DFT results

Q: What does BLYP give for hexagonal Laves phase YOs₂?
A: The volume is 19 Å³ per atom.

Q: What does DFT-LDA give for cubic Laves phase PrPt₂?
A: The volume is 19 Å³ per atom.
As measured, PrPt2 (Fd-3m) has a volume of 19.09 Å³/atom (diffraction).

Q: What does r²SCAN0 give for α-cesium antimony chloride in P321?
A: The volume is 34 Å³ per atom.
As measured, it has a volume of 33.68 Å³/atom (diffraction).

Task: estimate the optB86b-vdW result for phase II cesium nitrate.
Answer: volume 17 Å³ per atom
As measured, it has a volume of 18.00 Å³/atom (diffraction).

Task: estimate the BEEF-vdW result for B2 NiGa in Pm-3m.
Answer: volume 13 Å³ per atom
In experiments on it, the volume is 12.09 Å³/atom (diffraction).

Task: estimate the SCAN result for m-lanthanum vanadate.
Answer: volume 14 Å³ per atom
In the lab, LaVO4 (P21/c) shows a volume of 13.90 Å³/atom (293 K, diffraction).

Task: estimate the PBE0 result for EuAuSb in P6₃/mmc.
Answer: volume 28 Å³ per atom
Experimentally, it has a volume of 26.70 Å³/atom (diffraction).

Task: estimate the GGA-PBEsol result for Ba5Ta4O15 in P-3m1.
Answer: volume 14 Å³ per atom
In the lab, Ba5Ta4O15 (P-3m1) shows a volume of 14.29 Å³/atom (298 K, diffraction).

Q: What does PBE+D3 give for B₆P (boron subphosphide) in R3̄m?
A: The volume is 9 Å³ per atom.

Q: What does r²SCAN+rVV10 give for rock-salt AgBr in Fm-3m?
A: The volume is 24 Å³ per atom.
Experiment gives it a volume of 24.07 Å³/atom (diffraction).

Q: What does MS2 give for HoIr in Pm3̄m?
A: The volume is 19 Å³ per atom.
Experiment gives HoIr (Pm-3m) a volume of 19.36 Å³/atom (diffraction).

Q: What does LAK give for NbMn₂ in P6₃/mmc?
A: The volume is 16 Å³ per atom.

Task: estimate the revPBE+D3 result for K₂Ce(PO₄)₂ in I4₁/amd.
Answer: volume 16 Å³ per atom
When it is measured, the volume is 15.86 Å³/atom (diffraction).

Task: estimate the revPBE result for face-centered cubic strontium.
Answer: volume 57 Å³ per atom
In the lab, it shows a volume of 56.32 Å³/atom (diffraction).

Q: What does PBE+D3 give for ScOs₂ in P6₃/mmc?
A: The volume is 16 Å³ per atom.

Task: estimate the PBE+D3 result for USi₃ (uranium trisilicide) in Pm3̄m.
Answer: volume 16 Å³ per atom
Experimentally, it has a volume of 16.36 Å³/atom (diffraction).